When Ir (Fm-3m) is measured, the volume is 14.15 Å³/atom (diffraction).
Q: What does PET-MAD-S 1.6 (machine-learned potential) give for fcc iridium?
A: The volume is 14.3 A^3/atom.

When H4FeO2Cl2 (C2/m) is measured, the volume is 12.06 Å³/atom (diffraction).
Task: estimate the DFT-PBE result for rokühnite (H4FeO2Cl2).
Answer: volume 13.1 A^3/atom

In experiments on BeBr2 (Ibam), the volume is 26.77 Å³/atom (diffraction).
Task: estimate the PET-OMAD-S+D3(BJ) (machine-learned potential) result for α-beryllium dibromide.
Answer: volume 24.4 A^3/atom

Task: estimate the PET-OMat-S (machine-learned potential) result for Fe3Co2Ni3 (space group Pm).
Answer: volume 10.6 A^3/atom

Q: What does PET-MAD-S 1.6 (machine-learned potential) give for InBNAs (space group No. 160)?
A: The volume is 14.9 A^3/atom.

Q: What does SevenNet-0 (machine-learned potential) give for Ti4N4SO (space group No. 8)?
A: The volume is 17.2 A^3/atom.

Q: What does PET-OMat-S (machine-learned potential) give for Si3C2Sn (space group No. 1)?
A: The volume is 15.3 A^3/atom.

Q: What does PET-MAD-S 1.6+D3(BJ) (machine-learned potential) give for Bi3SbSeS2Te3 (space group No. 8)?
A: The volume is 30.7 A^3/atom.

Q: What does PBE+D3(BJ) give for WVS3Te (space group Pmn21)?
A: The volume is 18.7 A^3/atom.

Experiment gives AgBiS2 (P-3m1) a volume of 22.79 Å³/atom (diffraction).
Task: estimate the DFT-PBEsol result for silver bismuth sulphide (AgBiS2) (space group No. 166).
Answer: volume 21.2 A^3/atom

Q: What does DFT (LDA) give for PbSb2Te4 (space group No. 166)?
A: The volume is 31.6 A^3/atom.

Task: estimate the rev-vdW-DF2 result for Zr2SiGeO8 (space group No. 82).
Answer: volume 10.3 A^3/atom

Q: What does DFT-PBEsol give for VTi2HfO8 (space group No. 2)?
A: The volume is 10.7 A^3/atom.

Q: What does DFT-PBE give for BiCl2F (space group No. 123)?
A: The volume is 33.5 A^3/atom.

Task: estimate the CHGNet 0.3.0 (machine-learned potential) result for germanium(IV) selenide (GeSe2) (space group No. 205).
Answer: volume 23.3 A^3/atom

Experiment gives PbSr (Cmcm) a volume of 35.66 Å³/atom (diffraction).
Q: What does PET-MAD-S 1.6 (machine-learned potential) give for PbSr (space group No. 63)?
A: The volume is 36.8 A^3/atom.

Q: What does PET-OMat-S (machine-learned potential) give for Au4Ti (space group No. 87)?
A: The volume is 17.3 A^3/atom.

Q: What does DFT-PBE give for TlLi3Se3 (space group No. 221)?
A: The volume is 24.9 A^3/atom.

Q: What does DFT (LDA) give for GeSi2N4 (space group No. 11)?
A: The volume is 10.9 A^3/atom.

Q: What does DFT-PBEsol give for W2TaGe2Si4 (space group No. 8)?
A: The volume is 14.2 A^3/atom.

Task: estimate the DFT-PBEsol result for Sn4RbCsCl5Br5 (space group No. 1).
Answer: volume 30.1 A^3/atom

Q: What does DFT-PBEsol give for HfTiSi4 (space group Pm)?
A: The volume is 14.9 A^3/atom.

Q: What does BLYP give for NbTaLiNaO6 (space group No. 5)?
A: The volume is 13.8 A^3/atom.

Q: What does AM05 give for AgCu3Br4 (space group No. 215)?
A: The volume is 24.4 A^3/atom.